Crystal, Symmetry, System, lab value, Theory, Remark, Result
Cu2Ni(001) surface, I4/mmm, 10.6 Å slab, -, PBEsol, -, surface energy γ 1.8 J m⁻²
GaAl3Sb4, R3m, "(11-20) surface, 8.7 Å film", -, r2SCAN+D3(BJ), doubtful: it includes the strain energy of another functional's geometry, surface energy γ 0.7 J m⁻²
Ga4PSb3, Amm2, -, -, MACE-MPA-0 (machine-learned potential), -, V/N 27 Å³/atom
Tl3Cl2I, P-6m2, -, -, PBE, -, ΔE_f -0.9 eV per atom
hafnium carbide, P6_3mc, "neutral interstitial hydrogen atom, 32 atoms/cell", -, PBE, -, theoretical maximum gap around the Fermi energy 0.696 eV; theoretical E_gap (HOMO-LUMO) 0.000 eV
SnBiSbTe4, R3m, -, -, HSE06, -, theoretical bandgap energy 0.5 eV
Fe3Co(110) surface, P4/mmm, 4.0 Å slab, -, PW91, -, density of states N(E) averaged over approximately E_F ± 0.2 eV 0.958 states/eV per atom; spin polarization near E_F -66.31 %; maximum local spin moment 2.735 Bohr magnetons
Sn2SiGe3, P3m1, "aluminum-on-tin substitution (next to 4 Sn), 1 out of 12", -, PBE, -, cell length a 4.189 Å; c lattice constant 21.15 Å; mean dopant–neighbour distance over the 4 closest atoms 2.632 Å; relative change in volume per atom -1.466 %
Be2CaAs2, P-3m1, "neutral arsenic vacancy, 45 atoms/cell", -, r2SCAN, "doubtful: the moment doesn't fit the electron count, so bands are partly filled on this k-mesh", total magnetic moment per cell 0.500 Bohr magnetons; maximum local spin moment 0.025 Bohr magnetons
NbTaTiC3(110) surface, I4mm, 8.9 Å slab, -, PBEsol, -, density of states N(E) averaged over approximately E_F ± 0.2 eV 0.257 states/eV per atom
W2Zr2C3, R3m, "chlorine-on-carbon substitution (site 2 of 3), 1 out of 12", -, PBEsol, -, density of states N(E) averaged over approximately E_F ± 0.4 eV 0.378 states/eV per atom
B3 aluminum antimonide(110) surface, -, 4.4 Å slab, -, RPBE, -, surface energy γ 0.4 J m⁻²
pseudobrookite magnesium dititanate(001) surface, -, 15.2 Å slab, -, PBEsol, -, ionization energy 6.2 eV
Co3Fe2MnP3, Amm2, -, -, PBEsol, -, maximum local spin moment 2.703 Bohr magnetons; ΔH_mix relative to MnCoP (P-62m) and FeCoP (P-62m) -6.495 meV atom⁻¹
BiSbSeTe2, R3m, -, -, revPBE+D3, doubtful: the gap is so narrow that the bands may be inverted, conduction-band effective mass 0.13 mₑ
D022-Ga3Ti, I4/mmm, -, -, PBE, -, ΔE_f -0.4 eV per atom
SiSn, P3m1, "Al substituting for Si (site 2 of 4), 6.25% Al", -, BLYP, doubtful, density of states N(E) averaged over approximately E_F ± 0.4 eV 0.156 states/eV per atom
cadmium oxide, -, "(110) surface slab, ca. 9 Å thick, outermost cadmium exchanged for copper", -, r2SCAN, doubtful, ionization energy 5.9 eV
Sb4Se3Te3(110) surface, P-1, 14.0 Å slab, -, r2SCAN+rVV10, -, EA 4.5 eV
ZnCl2, Pna21, "(100) surface, 9.6 Å film", -, PBEsol, -, mean nearest-neighbour distance 2.197 Å; film thickness (nucleus to nucleus) 7.990 Å; minimum interatomic distance 2.134 Å
Na3Ag2Cl5, Immm, -, -, r2SCAN, -, conduction-band effective mass 0.39 mₑ
CaF2, Fm-3m, -, "volume 13.59 Å³/atom (298 K, diffraction)", PBEsol, -, V/N 13 Å³/atom
In3AlP3As, Aem2, -, -, PET-MAD-S 1.6 (machine-learned potential), -, ΔE_f -0.4 eV per atom
Mg3SSeTe, Imm2, "bromine-on-sulfur substitution, 1 out of 5", -, RPBE, doubtful: it includes the strain energy of another functional's geometry, energy of substitution 1.7 eV
HfO2, P42/nmc, "(100) surface, 5.3 Å film", bulk HfO2 (phase not stated): smallest direct gap 5.9 eV, HSE06@PBE, -, theoretical lowest direct bandgap 4.215 eV
Sn4Se7S, P1, -, -, PET-MAD-S 1.6 (machine-learned potential), -, polycrystalline shear wave velocity 1.531 km s⁻¹; θ_D from elastic constants 160.3 K
BiAgPCl, R3m, -, -, r2SCAN+D4, -, hole eff. mass (directional harmonic avg.) 0.518 mₑ
BaPbTi2O6, P4mm, -, -, PBE, -, ΔH_mix relative to PbTiO3 (P4mm) and BaTiO3 (P4mm) 2.161 meV atom⁻¹
NaKGe7(11-20) surface, P3m1, 12.6 Å slab, -, PBE, -, theoretical bandgap energy 0.0 eV
4H-zinc sulfide, -, "indium-on-zinc substitution (site 1 of 2), 6.25% In doping", "undoped ZnS (4H, P63mc): band gap 3.85 eV", B3LYP, -, theoretical maximum gap around the Fermi energy 2.186 eV; theoretical E_gap (HOMO-LUMO) 0.000 eV
Cu2O, Pn-3m, "neutral O vacancy, 48-atom cell, O-rich", -, MACE-MPA-0 (machine-learned potential), -, energy of formation 2.3 eV
SnBeAs2(11-20) surface, R3m, 7.9 Å slab, -, PBEsol, doubtful: it includes the strain energy of another functional's geometry, surface energy γ 0.7 J m⁻²